Calculated properties

DFT (PBEsol) run on C16 Zr2Ni, lattice fixed to that of Zr2Si finished: mean distance to the nearest neighbour = 2.731 Å, mean distance from the Ni site to its 10 nearest neighbours = 2.751 Å
DFT (PBEsol) run on AlB2N2P [I-4m2], -3.6% [100] uniaxial strain finished: lattice constant c = 12.82 Å, density = 3.281 g/cm³, mean distance to the nearest neighbour = 1.743 Å, shortest distance from B to its first shell of neighbours = 1.665 Å, longest distance from B to its first shell of neighbours = 1.910 Å, mean transverse strain = 0.577 %
DFT (PBE) run on AlCo2Ag [P4/mmm] finished: density of states within about 0.2 eV of the Fermi level = 1.166 states/eV per atom, mean Fermi velocity = 1.909 10⁵ m/s, spin polarisation near the Fermi level = -77.33 %, largest spin moment on one atom = 1.133 μB
r2SCAN meta-GGA run on GaBAsSb [R3m] (remark: without LO-TO splitting) finished: highest zone-center phonon = 611 cm⁻¹
RPBE+D3(BJ) run on wurtzite AlN, biaxially strained by -1% in the (0001) plane finished: electron effective mass = 0.44 electron masses
DFT (PBEsol) run on alpha-quartz SiO2, +3.6% axial strain along [0001] at fixed cross-section finished: energy relative to the unstrained cell = 3.922 meV/atom, uniaxial stress, positive in tension = 3.086 GPa
DFT (PBEsol) run on NiCuAl [P3m1] finished: bulk modulus = 150 GPa
DFT (PBEsol) run on Ba2CuO2Br [R-3m] finished: shear modulus (Hill average) = 14.91 GPa, Young's modulus (Hill average) = 40.40 GPa, elastic constant C11 = 71.79 GPa, elastic constant C12 = 39.56 GPa, elastic constant C13 = 32.20 GPa
DFT (PBEsol) run on Ti2CN [P4/mmm] finished: elastic constant C13 = 126.6 GPa, elastic constant C33 = 596.6 GPa, elastic constant C44 = 199.4 GPa, Poisson's ratio (Hill average) = 0.200, longitudinal speed of sound in a polycrystal = 10.39 km/s, transverse speed of sound in a polycrystal = 6.362 km/s; vs measured: Ti2CN (alloy, Fm-3m): Poisson's ratio 0.17 (sound velocity)
PET-OMAD-S (machine-learned potential) run on RuPd [P4/mmm] finished: bulk modulus = 262 GPa
DFT (PBEsol) run on α-MoB2 [P6/mmm] finished: density of states within about 0.2 eV of the Fermi level = 0.483 states/eV per atom, mean Fermi velocity = 6.551 10⁵ m/s, shear modulus (Hill average) = 170.2 GPa, Young's modulus (Hill average) = 433.9 GPa, elastic constant C11 = 610.8 GPa, elastic constant C12 = 141.4 GPa; vs measured: MoB2 (phase not stated): Young's modulus 569 GPa
DFT-LDA run on KNa3I4 [Pm-3m] finished: hole mass (harmonic mean over directions) = 0.765 m_e